Simulation summary

CdGePAs (space group #160) by DFT (PBEsol) => volume per atom 24 Å3/atom
ZnPbS2 (space group #99) by rev-vdW-DF2 => volume per atom 23 Å3/atom
NbW (space group #65) by LAK => volume per atom 17 Å3/atom
Al3PAsSb (space group #156) by DFT (PBE) => volume per atom 25 Å3/atom
GeTiCSn (space group #156) by DFT (PBEsol) => volume per atom 18 Å3/atom
CrPtS4 (space group P2/m), +2% biaxial strain in the (100) plane by rVV10 => volume per atom 19 Å3/atom
Cd3SnSe3Te (space group #156) by DFT (r2SCAN) => volume per atom 32 Å3/atom
WMo (space group #67) by vdW-DF-cx => volume per atom 16 Å3/atom
MgZnO2 (space group #160), pressure: 8 GPa by DFT (PBEsol) => volume per atom 11 Å3/atom
Cu2InScO4 (space group #149) by DFT (PBEsol) => volume per atom 13 Å3/atom
Ag2CdPb (space group #225) by DFT (LDA) => volume per atom 20 Å3/atom
Sc4AsN3 (space group #8) by PET-MAD-S 1.6 (machine-learned potential) => volume per atom 17 Å3/atom
CoNiAu2Sn4 (space group P2/m), +3% biaxial strain in the (100) plane by PET-OMat-S (machine-learned potential) => volume per atom 21 Å3/atom
CoPdPt2Ge2Si2 (space group #107) by PET-OMAD-S (machine-learned potential) => volume per atom 14 Å3/atom
TlBiSeTe (space group #160) by DFT (PBEsol) => volume per atom 31 Å3/atom
Ti2CO2 (space group #119), +2.4% (110) biaxial strain by PET-OMat-S+D3(BJ) (machine-learned potential) => volume per atom 12 Å3/atom
BaAg2TiSe4 (space group #23), -2% (010) biaxial strain by DFT (PBE) => volume per atom 28 Å3/atom
Ge3Si (space group P-4m2), -2% biaxial strain in the (100) plane by PET-MAD-S 1.6 (machine-learned potential) => volume per atom 22 Å3/atom
Al3Ta2N3O4 (space group I-4m2) by MACE-MPA-0 (machine-learned potential) => volume per atom 12 Å3/atom
Mg3Cd3SeTe5 (space group #156), +2.4% (10-10) biaxial strain by DFT (r2SCAN) => volume per atom 34 Å3/atom
NaCl-type SnTe by SevenNet-l3i5 (machine-learned potential) => volume per atom 33 Å3/atom [lab value: volume 31.55 Å³/atom (diffraction)]
MgZnGa4O8 (space group #216), +1.2% (110) biaxial strain by GFN1-xTB (tight binding) => volume per atom 11 Å3/atom
PtAg3 (space group P2/m) by DFT (PBE) => volume per atom 17 Å3/atom
Ga4AlP5 (space group #44), -3.6% (001) biaxial strain by GFN1-xTB (tight binding) => volume per atom 21 Å3/atom